{"formula": "CrLiGe₂O₆ pyroxene", "xc": "BEEF-vdW", "a-axis lattice constant [Å]": 9.692, "b-axis lattice constant [Å]": 8.844, "lattice constant c [Å]": 5.420, "∠(a, c) [degrees]": 102.90, "lab value": "a = 9.792, b = 8.715, c = 5.335 Å (monoclinic pyroxene, low-temperature, 2 K, neutron powder diffraction, on the paper's own axes)"}
{"formula": "epsilon-TeI₄", "xc": "SCAN", "a-axis lattice constant [Å]": 17.204, "lattice constant c [Å]": 11.971, "lab value": "a = 16.12, c = 11.2 Å (tetragonal, X-ray diffraction)"}
{"formula": "V2C", "sg": "Pbcn", "xc": "r2SCAN", "a-axis lattice constant [Å]": 4.514, "b-axis lattice constant [Å]": 5.737, "lattice constant c [Å]": 5.004, "lab value": "a = 4.567, b = 5.744, c = 5.026 Å (diffraction, on the paper's own axes)"}
{"formula": "Hf₃Ge₂", "sg": "P4/mbm, #127", "xc": "optB86b-vdW", "a-axis lattice constant [Å]": 7.108, "lattice constant c [Å]": 3.674, "lab value": "a = 7.06, c = 3.72 Å (U3Si2 type)"}
{"formula": "LaSbS₂Br₂", "sg": "P2₁/c, #14", "xc": "r2SCAN", "a-axis lattice constant [Å]": 8.796, "b-axis lattice constant [Å]": 9.320, "lattice constant c [Å]": 17.847, "∠(a, c) [degrees]": 103.90}
{"formula": "mullite-type Fe₄Bi₂O₉", "xc": "PBE", "a-axis lattice constant [Å]": 8.041, "b-axis lattice constant [Å]": 8.597, "lattice constant c [Å]": 6.062, "lab value": "a = 7.975, b = 8.441, c = 6.004 Å (orthorhombic Pbam, 200 K, neutron powder diffraction, on the paper's own axes)"}
{"formula": "rutile CrO₂", "xc": "vdW-DF2", "a-axis lattice constant [Å]": 4.513, "lattice constant c [Å]": 2.978, "lab value": "a = 4.41 Å"}
{"formula": "MoCdTeO₆", "sg": "P-42₁m, #113", "xc": "revPBE+D3", "remark": "D3 may have made this false", "a-axis lattice constant [Å]": 5.298, "lattice constant c [Å]": 9.087, "lab value": "a = 5.284, c = 9.059 Å (powder X-ray diffraction)"}